GeSn₅O₆ (space group P4mm); rev-vdW-DF2; calculated VBM–CBM gap 0.34 eV
hexagonal InGaO3 (space group P63/mmc), +3% uniaxial strain along [0001], other dimensions held; PBE (remark: doubtful); hole eff. mass (directional harmonic avg.) 1.722 m_e
rhombohedral bismuth (space group R-3m), biaxially strained by -0.5% in the (0001) plane; LDA; atomic volume 33.3 A^3/atom [expt.: unstrained Bi (R-3m): volume = 35.38 Å³/atom (diffraction)]
Zn₆S₅Se (space group P3m1), biaxially strained by -0.75% in the (0001) plane; PET-OMat-S (machine-learned potential); strain energy 1.045 meV/atom; avg. in-plane stress (+ = tension) -1.091 GPa
MgZn₂O₃ (space group Imm2); r2SCAN; calculated VBM–CBM gap 1.89 eV [expt.: MgZn2O3 (alloy, P63mc): band gap = 3.99 eV (film, optical transmission)]
ordered SnS₀.₅Se₀.₅, nanosheet; PBEsol; mean nearest-neighbour (NN) spacing 2.627 Å; geometric thickness (center to center of the outermost atoms) 2.760 Å; cell length a 4.136 Å; cell parameter along the b axis 4.227 Å; average distance from the Sn site to its first coordination shell 2.827 Å
ordered W₀.₅Mo₀.₅Se₂ (space group P-3m1), biaxially strained by +3% in the (0001) plane; PET-OMAD-S+D3(BJ) (machine-learned potential); atomic volume 19.6 A^3/atom
NbMoN2 (space group P-6m2), +2% biaxial strain in the (0001) plane, other dimensions held; PW91; calculated VBM–CBM gap 0.00 eV